First-principles data

Crystal; Symmetry; System; Functional; Average volume per atom [Å³ per atom]; observed
YTlSnI6; No. 149; -; PET-OMat-S (machine-learned potential); 47.8; -
ordered In0.8Ga0.2As; No. 44; -; PET-OMat-S (machine-learned potential); 28.4; -
FeRh2In; No. 123; -4.5% uniaxial strain along [100]; HSE06; 14.8; -
6H-silicon carbide; No. 186; -; PET-OMat-S (machine-learned potential); 10.5; volume 10.36 Å³/atom (6-layer polytype, diffraction)
AlB2-type hafnium diboride; No. 191; +2% uniaxial strain along [1-100]; PET-OMAD-S (machine-learned potential); 9.9; unstrained HfB2 (P6/mmm): volume 9.90 Å³/atom (diffraction)
ordered AlAs0.5Sb0.5; No. 160; +2% uniaxial strain along [0001]; PBEsol; 26.2; -
Li6S2Se; I4/mmm; -; optB88-vdW; 16.7; -
TaNbW2C3; R3m; -; SOGGA; 11.6; -
LaNbSi3; No. 194; -; r2SCAN; 19.6; -
gamma-Si3N4; Fd-3m; +2.4% uniaxial strain along [001]; PET-OMAD-S (machine-learned potential); 8.4; unstrained Si3N4 (P63/m): volume 10.40 Å³/atom (295 K, diffraction)
Ti3C2N; P-3m1; -; OFR2; 9.9; -
TiGeO4; No. 14; -; r2SCAN; 9.9; -
TaNbCu3Al3; No. 99; -1.5% biaxial strain in the (001) plane; HSE06; 14.6; -
Zr3NiO; No. 63; +1.5% biaxial strain in the (010) plane; r2SCAN; 16.3; -
Cr3Si-type V3Pt; -; +0.75% uniaxial strain along [110]; HISS; 13.5; unstrained V3Pt (Pm-3n): volume 13.95 Å³/atom (diffraction)
ordered Hg0.75Zn0.25Se0.75Te0.25; No. 160; -; r2SCAN+D3(BJ)-ATM; 28.7; -